{"compound": "Bi2AlGa", "space_group": "#122", "method": "r2SCAN+rVV10", "net spin moment [μ_B/atom]": 0.00}
{"compound": "AgLaCa2F8", "space_group": "#139", "method": "r²SCAN", "calculated VBM–CBM gap [eV]": 4.00}
{"compound": "In2CdRh4Ti", "space_group": "#139", "method": "r²SCAN", "current spin polarisation (positive for majority spin) [%]": 0.00, "lowest Drude plasma frequency in any crystal direction [eV]": 2.88, "maximum plasma frequency over all directions [eV]": 3.54, "resistivity–mean free path product [10⁻¹⁶ Ω m²]": 19.1, "product of bulk resistivity and mean free path along the most favourable axis [10⁻¹⁶ Ω m²]": 17.9, "product of bulk resistivity and mean free path along the least favourable axis [10⁻¹⁶ Ω m²]": 22.3}
{"compound": "Ti4MgN5", "space_group": "#71", "method": "r²SCAN", "r²SCAN adsorption energy of H [eV]": 0.25, "energy of adsorption of OH (r²SCAN meta-GGA) [eV]": -0.969, "atomic hydrogen adsorption energy minus OH adsorption energy from the r²SCAN meta-GGA [eV]": 1.22}
{"compound": "(20-1)-oriented VTaTi4 surface", "space_group": "#12", "method": "r²SCAN", "surface energy σ [J m⁻²]": 2.03}
{"compound": "(101)-oriented Sn7Be8TaAs16 surface", "space_group": "#82", "method": "r²SCAN", "surface energy σ [J m⁻²]": 0.75}
{"compound": "Mg4Se3S", "space_group": "R3m", "method": "QSGW", "calculated VBM–CBM gap [eV]": 5.39}
{"compound": "alpha-GaPO4", "space_group": "#152", "method": "HSE06", "average volume per atom [Å3/atom]": 13.3, "observed": "volume 12.60 Å³/atom (173 K, diffraction)"}
{"compound": "CrAlO3", "space_group": "#11", "method": "r2SCAN+U+rVV10", "maximum local magnetic moment [Bohr magnetons]": 2.43, "magnetisation μ_0M [T]": 0.00, "energy by which FM order is favored over the best competing order [meV per magnetic atom]": -7}
{"compound": "Bi2Mg3O", "space_group": "#63", "method": "r2SCAN+rVV10", "net spin moment [μ_B/atom]": 0.00}
{"compound": "ScLiSiO4", "space_group": "#62", "method": "r2SCAN+rVV10", "net spin moment [μ_B/atom]": 0.00}
{"compound": "Sc4RhIn3", "space_group": "P4/mmm", "method": "r²SCAN", "incompressibility [GPa]": 82}
{"compound": "AgBa", "space_group": "#194", "method": "r2SCAN+rVV10", "ΔH_f [eV atom⁻¹]": -0.21}
{"compound": "Fe3CoB4", "space_group": "Amm2", "system": "(211) surface", "method": "r²SCAN", "surface energy σ [J m⁻²]": 2.15}
{"compound": "CuRbTe2", "space_group": "#129", "method": "r2SCAN+rVV10", "shear modulus [GPa]": 13, "Young modulus [GPa]": 34}
{"compound": "Ga2MgGeN4", "space_group": "#31", "method": "HSE06", "ΔH_f [eV atom⁻¹]": -0.59}
{"compound": "In9Ir2Ba", "space_group": "#191", "method": "r2SCAN+rVV10", "net spin moment [μ_B/atom]": 0.00}
{"compound": "Al2Zn9La3", "space_group": "#71", "method": "r2SCAN+rVV10", "net spin moment [μ_B/atom]": 0.00}
{"compound": "SnTe", "space_group": "#62", "method": "vdW-DF3-opt2", "calculated VBM–CBM gap [eV]": 0.00, "observed": "SnTe (phase not stated): band gap 0.3 eV (4 K, approximate)"}
{"compound": "ReU2", "space_group": "#12", "system": "no spin", "method": "r²SCAN", "theoretical density [g/cm3]": 20.10, "energy of cohesion [eV atom⁻¹]": 6.18, "total DOS at the Fermi energy [per eV per atom]": 1.72}
{"compound": "D019 Ti3In", "space_group": "P63/mmc", "method": "r²SCAN", "crystal elongation from the Wulff construction": 1.06, "ECS flatness": 1, "largest {hkl} Wulff area fraction [%]": 47, "surface energy weighted by Wulff facet area fractions [J m⁻²]": 1.864, "formation energy at a particle size of 5 nm [eV atom⁻¹]": 0.086, "particle sphericity from the Wulff construction": 0.95}
{"compound": "defect chalcopyrite Ga2ZnSe4", "method": "G0W0 with spin-orbit coupling", "calculated VBM–CBM gap [eV]": 2.81, "observed": "band gap 2.2 eV (defect chalcopyrite, 298 K, approximate)"}
{"compound": "Pd3Ca2Ge", "space_group": "#166", "method": "r2SCAN+rVV10", "incompressibility [GPa]": 104}
{"compound": "GdScO3", "space_group": "Pnma", "method": "HSE06", "calculated min. direct gap [eV]": 6.19, "bandgap calculated with spin–orbit coupling (SOC) [eV]": 6.16}